Crystal & Symmetry & experimental value & Theory & Remark & Result \\
\hline
CaCu5-type ThIr$_5$ & - & volume 17.51 Å³/atom (diffraction) & r2SCAN+SOC & - & atomic volume 17.6 Å³ per atom \\
ordered CaZr$_{0.5}$Ti$_{0.5}$O$_3$ & P4mm & - & PBEsol & - & lowest ω$_{opt}$(Γ) (< 0 if imaginary) 39.43 1/cm \\
K2EuIn7 & Cmcm & - & PBE+U & - & atomic volume 31.2 Å³ per atom \\
Cu$_2$CdGeSe$_4$ & I$\bar{4}$2m & Cu2CdGeSe4 (Pmn21): highest zone-centre phonon 277 cm⁻¹ (powder, 295 K, micro-Raman) & r2SCAN & without LO-TO splitting & highest Γ-point phonon frequency 264 1/cm \\